Measurements on CuSe3Br (Pmna) find a volume of 24.80 Å³/atom (diffraction). At the r2SCAN+D3 level, CuSe3Br in Pmna shows an average volume per atom of 25.0 A^3/atom.
In experiments on BiSeI (Pnma), the volume is 32.34 Å³/atom (293 K, diffraction). At the GGA-PBEsol level, BiSeI in Pnma, #62 shows an average volume per atom of 32.0 A^3/atom.
Measurements on GaDy4SbS9 (Aea2) find a volume of 21.73 Å³/atom (293 K, diffraction). According to r2SCAN+D3, GaDy₄SbS₉ in Aea2, #41 has an average volume per atom of 21.5 A^3/atom.
At the HSE06+D3 level, B20 AlPt in P2₁3, #198 shows an average volume per atom of 13.9 A^3/atom.
Measurements on WCeO4Cl (Pc) find a volume of 15.78 Å³/atom (298 K, diffraction). According to PBE+D3, WCeO₄Cl in Pc, #7 has an average volume per atom of 15.6 A^3/atom.
When WO2 (P21/c) is measured, the volume is 11.09 Å³/atom (diffraction). According to r2SCANh, monoclinic WO₂ has an average volume per atom of 11.0 A^3/atom.
According to r2SCANh, orthorhombic LiBH₄ has an average volume per atom of 8.6 A^3/atom.
As measured, Cr2CdSe4 (Fd-3m) has a volume of 22.07 Å³/atom (diffraction). According to OFR2, spinel Cr₂CdSe₄ has an average volume per atom of 21.9 A^3/atom.
When Mo3KO9 (C2/m) is measured, the volume is 13.59 Å³/atom (diffraction). According to vdW-DF-cx, red bronze Mo₃KO₉ has an average volume per atom of 13.7 A^3/atom.
As measured, Mg7Si4O16H2 (Pmma) has a volume of 9.28 Å³/atom (diffraction). According to B3LYP, Mg₇Si₄O₁₆H₂ in C2, #5 has an average volume per atom of 9.5 A^3/atom.
Experimentally, HgCl2 (Pnma) has a volume of 27.37 Å³/atom (diffraction). At the rev-vdW-DF2 level, HgCl₂ in Pnma, #62 shows an average volume per atom of 27.4 A^3/atom.
Experiment gives SnPdHf (F-43m) a volume of 20.83 Å³/atom (diffraction). According to PET-OMATPES (a learned potential that was trained on r2SCAN), at its own relaxed structure and not DFT's, half-Heusler SnPdHf has an average volume per atom of 21.0 A^3/atom.